Calculated properties

formula; symmetry; case; functional; V/N [Å3/atom]; experiment
rock-salt NaBr; Fm-3m; -; PET-MAD-S 1.6 (machine-learned potential); 26; volume = 26.65 Å³/atom (305 K, diffraction)
KLaO2; R-3m; -; PET-OMat-S (machine-learned potential); 19; volume = 18.49 Å³/atom (diffraction)
sphalerite-type CdTe; -; +1% equibiaxial strain in (001); Stillinger-Weber (force field); 35; unstrained CdTe (F-43m): volume = 34.01 Å³/atom (diffraction)
ZnTe; F-43m; at 4.5 GPa; bond-order (force field); 26; ZnTe (F-43m) at ambient pressure: volume = 28.22 Å³/atom (diffraction)
cubic BaF2; -; -2% equibiaxial strain in (111); GGA-PBEsol; 19; unstrained BaF2 (Fm-3m): volume = 19.86 Å³/atom (diffraction)
hexagonal CuAl; #187; -; r²SCAN; 13; CuAl (C2/m): volume = 14.03 Å³/atom (diffraction)
CdCl2-type CdBr2; R-3m; -; PET-OMAD-S+D3(BJ) (machine-learned potential); 27; -
cubic ordered ScAs0.25P0.75; #221; -; GGA-PBEsol; 19; -